Computed values

KPd₄CdB₂ in I4̄2m was studied in PBEsol, where its formation energy from the elements equals -0.07 eV/atom. Within r2SCAN, Al(SO₄)F in P1̄ is found to have a density of 3.11 g/cm³, an energy above the lowest-energy combination of other phases of -4 meV/atom and an E_coh per atom of 5.03 eV/atom. Within r2SCAN, RbSc₃O₅ in R32 is found to have a theoretical direct band gap of 4.64 eV. BaZnGe in P-6m2 was studied in r2SCAN, where its modulus of rigidity (G) equals 32 GPa and its elastic modulus (E) equals 78 GPa. Within r2SCAN, SrBi7V8O32 in P1 is found to have a net magnetic moment μ of 0.00 μB/atom. Within r2SCAN+rVV10, MgAlSbTe in Pca2₁ is found to have a modulus of rigidity (G) of 20 GPa and an elastic modulus (E) of 53 GPa. Within r2SCAN, Bi16HgZr15O56 in P1 (no spin) is found to have a mean atomic volume of 14.9 Å3/atom. monoclinic tungsten trioxide(001) surface in P2₁/c (on: cation, u: W 0) was studied in r2SCAN+U with 0 eV on W, where its H₂O adsorption energy (ΔE_ads) at a cationic metal or metalloid center equals -0.99 eV, its NH₃ adsorption energy (ΔE_ads) at a cationic metal or metalloid center equals -1.29 eV and its relative energy of adsorption ΔE_ad(H₂O) − ΔE_ad(NH₃) at a surface metal or metalloid ion equals 0.30 eV. Sr6SnO8 in Fm-3m (ion: Cu, by: interstitial, directions: 1) was studied in HSE06 (on a learned potential's structures, which DFT didn't relax again where its forces were small, with any size correction from that potential's own relaxations, and in HSE06's lattice) (remark: here with no correction for the supercell's size), where its HSE06 diffusion barrier for interstitial copper along the most favourable path equals 2.46 eV. Zr3N4 in Cmcm was studied in r2SCAN, where its mean atomic volume equals 12.3 Å3/atom. Experiment gives Zr3N4 (I-43d) a volume of 10.94 Å³/atom (diffraction). Within r2SCAN+rVV10, CsCl-type zirconium cobalt (no spin) is found to have a mean atomic volume of 15.7 Å3/atom. In experiments on ZrCo (Pm-3m), the volume is 16.29 Å³/atom (diffraction). Na₂Ba₄O₅ in P3̄m1 was studied in r2SCAN+rVV10, where its bulk modulus equals 73 GPa. Within HSE06, Hf2Mo2SiO12 in Pbcn is found to have a theoretical direct band gap of 4.33 eV. Within HSE06, Mg4Zn2As2Te3 in R-3m is found to have a theoretical direct band gap of 1.68 eV. Within PBEsol, K2BiPaO6 in Fm-3m is found to have a net magnetic moment μ of 0.00 μB/atom. Within r2SCAN, L10 CoNi in P4/mmm is found to have a net magnetic moment μ of 1.29 μB/atom. In the lab, Co0.5Ni0.5 (alloy, Fm-3m) shows a saturation moment per atom of 1.14 μB.